Calculated properties

RPBE gives SeO2 (selenium dioxide) in P4_2/mbc a lattice constant a of 9.549 Å and a lattice parameter c of 5.336 Å. When SeO2 (P42/mbc) is measured, a = 8.353, c = 5.051 Å (tetragonal).

AM05 gives Ti2GeC MAX phase in P6_3/mmc a lattice constant a of 3.048 Å and a lattice parameter c of 12.881 Å. In the lab, it shows a = 3.079 Å (powder).